Simulation summary

Task: estimate the PET-OMat-S (machine-learned potential) result for Zr₄TiPt [Amm2].
Answer: modulus of rigidity (Hill average) 22.22 GPa, VRH-averaged elastic modulus E 62.25 GPa, largest normal-mode wavenumber at the simulation cell's Brillouin-zone center 215.8 cm⁻¹, formation energy referenced to the Cmmm phases of Ti₅Pt and Zr₅Pt 15.38 meV atom⁻¹, Hill-averaged Poisson ratio 0.401 and longitudinal sound speed in the polycrystalline material 4.043 km s⁻¹

Q: What does PET-MAD-S 1.6 (machine-learned potential) give for In₄GaAs₅ [I4/m]?
A: The modulus of rigidity (Hill average) is 34.09 GPa, the VRH-averaged elastic modulus E is 87.18 GPa, the C11 is 126.1 GPa, the C12 is 41.13 GPa, the C13 is 29.05 GPa and the C33 is 140.4 GPa.

Q: What does SevenNet-0 (machine-learned potential) give for PdAu3Al [C2/m]?
A: The modulus of rigidity (Hill average) is 12.54 GPa, the VRH-averaged elastic modulus E is 36.40 GPa, the Hill-averaged Poisson ratio is 0.452, the longitudinal sound speed in the polycrystalline material is 3.162 km s⁻¹, the isotropic aggregate VS is 0.940 km s⁻¹ and the Debye temperature from elastic wave velocities is 124.2 K.

Task: estimate the PET-OMat-S (machine-learned potential) result for Ru3Co6Cu5 [P3m1].
Answer: modulus of rigidity (Hill average) 81.95 GPa, VRH-averaged elastic modulus E 213.0 GPa, C11 311.9 GPa, C12 134.1 GPa, C13 99.95 GPa and C33 305.4 GPa

Q: What does PET-MAD-S 1.6 (machine-learned potential) give for SrCaGe [P-62m]?
A: The modulus of rigidity (Hill average) is 24.22 GPa, the VRH-averaged elastic modulus E is 58.89 GPa, the C11 is 62.47 GPa, the C12 is 23.93 GPa, the C13 is 18.25 GPa and the C33 is 65.06 GPa.

Q: What does SevenNet-0 (machine-learned potential) give for SrCaNi4Sn2 [P-6m2]?
A: The modulus of rigidity (Hill average) is 29.20 GPa, the VRH-averaged elastic modulus E is 75.88 GPa, the C11 is 158.0 GPa, the C12 is 76.83 GPa, the C13 is 24.85 GPa and the C33 is 69.61 GPa.

Q: What does PET-OMat-S (machine-learned potential) give for Y₃ScIr₄ [P4/mmm]?
A: The modulus of rigidity (Hill average) is 49.28 GPa, the VRH-averaged elastic modulus E is 131.9 GPa, the C11 is 186.4 GPa, the C12 is 101.1 GPa, the C13 is 113.7 GPa and the C33 is 196.3 GPa.

Q: What does PET-OMat-S (machine-learned potential) give for Y₂MnAsO₈ [I-4m2]?
A: The modulus of rigidity (Hill average) is 52.79 GPa, the VRH-averaged elastic modulus E is 138.2 GPa, the C11 is 205.4 GPa, the C12 is 40.97 GPa, the C13 is 83.14 GPa and the C33 is 289.5 GPa.

Task: estimate the PET-OMat-S (machine-learned potential) result for W₂Cr₂CN₃ [P-6m2].
Answer: modulus of rigidity (Hill average) 189.9 GPa, VRH-averaged elastic modulus E 479.2 GPa, C11 600.2 GPa, C12 174.8 GPa, C13 183.5 GPa and C33 748.9 GPa

Q: What does PET-OMat-S+D3(BJ) (machine-learned potential) give for Na₅HCl₄ [R-3m]?
A: The modulus of rigidity (Hill average) is 15.10 GPa, the VRH-averaged elastic modulus E is 37.23 GPa, the C11 is 41.31 GPa, the C12 is 14.71 GPa, the C13 is 14.48 GPa and the C33 is 38.86 GPa.

Q: What does PET-MAD-S 1.6 (machine-learned potential) give for BaSr₂Ca₃ [P4/mmm] (remark: doubtful: it relaxed to a cell whose proportions differ from the given one's by over 8%)?
A: The modulus of rigidity (Hill average) is 5.65 GPa, the VRH-averaged elastic modulus E is 14.78 GPa, the C11 is 14.12 GPa, the C12 is 11.64 GPa, the C13 is 12.47 GPa and the C33 is 14.40 GPa.

Q: What does DFT-PBEsol give for In₂Ga₂AlSb₅ [I-4m2]?
A: The modulus of rigidity (Hill average) is 25.24 GPa, the VRH-averaged elastic modulus E is 64.32 GPa, the C11 is 85.62 GPa, the C12 is 21.26 GPa, the C13 is 35.91 GPa and the C33 is 69.90 GPa.

Q: What does PET-OMat-S (machine-learned potential) give for Ir₄Pt₄Cu₅Ni [P1]?
A: The modulus of rigidity (Hill average) is 82.00 GPa, the VRH-averaged elastic modulus E is 218.0 GPa, the largest normal-mode wavenumber at the simulation cell's Brillouin-zone center is 230.0 cm⁻¹, the formation energy referenced to the C2/m phases of Ir₂Pt₂Cu₃ and Ir₂Pt₂Ni₃ is -0.260 meV atom⁻¹, the Hill-averaged Poisson ratio is 0.329 and the longitudinal sound speed in the polycrystalline material is 4.411 km s⁻¹.

Q: What does MACE-MPA-0 (machine-learned potential) give for Sc4TaP4N [Immm]?
A: The modulus of rigidity (Hill average) is 83.08 GPa, the VRH-averaged elastic modulus E is 204.8 GPa, the largest normal-mode wavenumber at the simulation cell's Brillouin-zone center is 374.2 cm⁻¹, the Hill-averaged Poisson ratio is 0.232, the longitudinal sound speed in the polycrystalline material is 6.886 km s⁻¹ and the isotropic aggregate VS is 4.066 km s⁻¹.

Q: What does DFT-PBEsol give for InTeS [P2₁/c]?
A: The modulus of rigidity (Hill average) is 14.85 GPa, the VRH-averaged elastic modulus E is 39.24 GPa, the Hill-averaged Poisson ratio is 0.321, the longitudinal sound speed in the polycrystalline material is 3.172 km s⁻¹, the isotropic aggregate VS is 1.627 km s⁻¹ and the Debye temperature from elastic wave velocities is 180.7 K.

Task: estimate the PET-OMat-S (machine-learned potential) result for IrIn5 [I4/mcm].
Answer: modulus of rigidity (Hill average) 29.53 GPa, VRH-averaged elastic modulus E 76.99 GPa, C11 102.2 GPa, C12 23.61 GPa, C13 53.77 GPa and C33 149.9 GPa

Task: estimate the rVV10 result for PtSnMoS₆ [P312].
Answer: modulus of rigidity (Hill average) 20.36 GPa, VRH-averaged elastic modulus E 52.10 GPa, C11 123.5 GPa, C12 36.81 GPa and C13 17.83 GPa

Task: estimate the PBE0 result for PbSbO₂Cl [Cmcm].
Answer: modulus of rigidity (Hill average) 25.68 GPa, VRH-averaged elastic modulus E 66.29 GPa, Hill-averaged Poisson ratio 0.291, longitudinal sound speed in the polycrystalline material 3.546 km s⁻¹, isotropic aggregate VS 1.926 km s⁻¹ and Debye temperature from elastic wave velocities 239.7 K

Task: estimate the SevenNet-l3i5 (machine-learned potential) result for Cu4Zn5 [I4/mmm] (remark: doubtful: it relaxed to a cell whose proportions differ from the given one's by over 8%).
Answer: modulus of rigidity (Hill average) 20.08 GPa, VRH-averaged elastic modulus E 56.93 GPa, C11 137.9 GPa, C12 97.36 GPa, C13 107.3 GPa and C33 141.3 GPa

Task: estimate the DFT (LDA) result for In2Ga4P5As [P3m1].
Answer: modulus of rigidity (Hill average) 44.84 GPa, VRH-averaged elastic modulus E 113.1 GPa, C11 144.4 GPa and C12 48.03 GPa

Q: What does DFT-r2SCAN give for Ru₂Ir₂Co [R3m] (remark: doubtful)?
A: The modulus of rigidity (Hill average) is 184.3 GPa, the VRH-averaged elastic modulus E is 460.8 GPa, the C11 is 616.9 GPa, the C12 is 180.4 GPa, the C13 is 144.6 GPa and the C33 is 598.6 GPa.

Q: What does MACE-MPA-0 (machine-learned potential) give for La₂AgP₂O [C2/m]?
A: The modulus of rigidity (Hill average) is 31.22 GPa, the VRH-averaged elastic modulus E is 82.37 GPa, the Hill-averaged Poisson ratio is 0.319, the longitudinal sound speed in the polycrystalline material is 4.401 km s⁻¹, the isotropic aggregate VS is 2.269 km s⁻¹ and the Debye temperature from elastic wave velocities is 273.5 K.

Task: estimate the EAM (force field) result for Au₅Cu₄ [I4/mmm].
Answer: modulus of rigidity (Hill average) 34.52 GPa, VRH-averaged elastic modulus E 95.80 GPa, C11 205.1 GPa, C12 96.14 GPa, C13 130.3 GPa and C33 157.8 GPa

Q: What does DFT-HSE06 give for CsRb3Br4F4 [Amm2]?
A: The modulus of rigidity (Hill average) is 6.68 GPa, the VRH-averaged elastic modulus E is 17.84 GPa, the formation energy referenced to the I4/mmm phases of RbBrF and CsBrF is 4.930 meV atom⁻¹, the Hill-averaged Poisson ratio is 0.335, the longitudinal sound speed in the polycrystalline material is 2.671 km s⁻¹ and the isotropic aggregate VS is 1.331 km s⁻¹.

Task: estimate the MACE-MPA-0 (machine-learned potential) result for BaIrS2 [Cmcm].
Answer: modulus of rigidity (Hill average) 19.98 GPa, VRH-averaged elastic modulus E 53.48 GPa, largest normal-mode wavenumber at the simulation cell's Brillouin-zone center 323.7 cm⁻¹, Hill-averaged Poisson ratio 0.338, longitudinal sound speed in the polycrystalline material 3.505 km s⁻¹ and isotropic aggregate VS 1.733 km s⁻¹

Q: What does PET-OMAD-S (machine-learned potential) give for MgBeSi2As4 [I-4]?
A: The modulus of rigidity (Hill average) is 36.65 GPa, the VRH-averaged elastic modulus E is 93.32 GPa, the C11 is 102.2 GPa, the C12 is 50.99 GPa, the C13 is 52.41 GPa and the C33 is 101.2 GPa.

Q: What does PET-OMat-S (machine-learned potential) give for zinc-blende CdS [F-43m]?
A: The modulus of rigidity (Hill average) is 18.31 GPa, the VRH-averaged elastic modulus E is 49.31 GPa, the C11 is 67.62 GPa, the C12 is 46.48 GPa, the C44 is 26.45 GPa and the Hill-averaged Poisson ratio is 0.346.
Measurements on CdS (P63mc) find a shear modulus of 15 GPa, a Young's modulus of 45 GPa and a Poisson's ratio of 0.364 (isotropic average of measured elastic constants).

Q: What does PET-OMat-S (machine-learned potential) give for RhCo [P-3m1]?
A: The modulus of rigidity (Hill average) is 115.6 GPa, the VRH-averaged elastic modulus E is 294.2 GPa, the C11 is 405.4 GPa, the C12 is 137.5 GPa, the C13 is 111.7 GPa and the C33 is 403.0 GPa.

Q: What does DFT-HSE06 give for YMn3Al4O12 [Im-3] (remark: not the ground state)?
A: The modulus of rigidity (Hill average) is 149.8 GPa, the VRH-averaged elastic modulus E is 370.0 GPa, the C11 is 419.2 GPa, the C12 is 139.7 GPa, the C44 is 156.9 GPa and the highest spin moment of any atom is 3.523 Bohr magnetons.

Task: estimate the PET-MAD-S 1.6 (machine-learned potential) result for Be2HgZnTe4 [P3m1].
Answer: modulus of rigidity (Hill average) 24.53 GPa, VRH-averaged elastic modulus E 62.82 GPa, C11 76.50 GPa, C12 31.03 GPa, C13 26.74 GPa and C33 111.6 GPa

Q: What does SevenNet-0 (machine-learned potential) give for Ta₅W₆Mo [Immm]?
A: The modulus of rigidity (Hill average) is 45.76 GPa, the VRH-averaged elastic modulus E is 129.7 GPa, the Hill-averaged Poisson ratio is 0.417, the longitudinal sound speed in the polycrystalline material is 4.329 km s⁻¹, the isotropic aggregate VS is 1.631 km s⁻¹ and the Debye temperature from elastic wave velocities is 214.6 K.

Task: estimate the PET-OMat-S (machine-learned potential) result for Sc₂Ni₂BiSb [R3m].
Answer: modulus of rigidity (Hill average) 61.76 GPa, VRH-averaged elastic modulus E 152.7 GPa, C11 177.7 GPa, C12 54.19 GPa, C13 56.44 GPa and C33 177.3 GPa